DFT results

At the rVV10 level, Hf2TeSe in Imma shows a cell volume per atom of 24.3 Å³ per atom. According to mBEEF, ScPtPd2 in P4/mmm has a cell volume per atom of 15.5 Å³ per atom. At the r2SCAN+D3(BJ)-ATM level, InGaZnO4 in R3m (external pressure of 5 GPa) shows a cell volume per atom of 11.3 Å³ per atom. According to r2SCAN+D3(BJ)-ATM, MgHgS2 in Pmc21 has a cell volume per atom of 24.0 Å³ per atom. At the LAK level, half-Heusler MgPtSb in F-43m (-1% biaxial strain in the (110) plane) shows a cell volume per atom of 21.0 Å³ per atom. According to WC, Ge5Sn in P3m1 has a cell volume per atom of 25.4 Å³ per atom. According to HSE12s, BaLaZn4 in P6/mmm has a cell volume per atom of 26.7 Å³ per atom. In experiments on unstrained Ba5Ta4O15 (P-3m1), the volume is 14.29 Å³/atom (298 K, diffraction). According to PET-OMAD-S+D3(BJ) (machine-learned potential), hexagonal perovskite Ba5Ta4O15 (under biaxial strain of +2% in the (0001) plane) has a cell volume per atom of 14.2 Å³ per atom. At the AM05 level, CuTe2 in Pnnm shows a cell volume per atom of 23.9 Å³ per atom. At the DFT (r2SCAN) level, K2Cu2SeS in C2/m shows a cell volume per atom of 22.8 Å³ per atom. At the hybrid DFT (HSE06) level, Sc2Te in I4/mmm shows a cell volume per atom of 22.5 Å³ per atom. When Sc3InN (Pm-3m) is measured, the volume is 17.60 Å³/atom (diffraction). At the AM05 level, antiperovskite Sc3InN shows a cell volume per atom of 17.4 Å³ per atom. According to MACE-MPA-0 (machine-learned potential), CaFe2SiP in I4mm has a cell volume per atom of 14.8 Å³ per atom. According to GFN1-xTB (tight binding), Ga5PAs3Sb in Imm2 has a cell volume per atom of 24.6 Å³ per atom. At the hybrid DFT (HSE06) level, Ca2Pt3Zn in R-3m shows a cell volume per atom of 18.5 Å³ per atom. At the DFT (PBEsol) level, In2GaP2Bi in Cm shows a cell volume per atom of 26.9 Å³ per atom.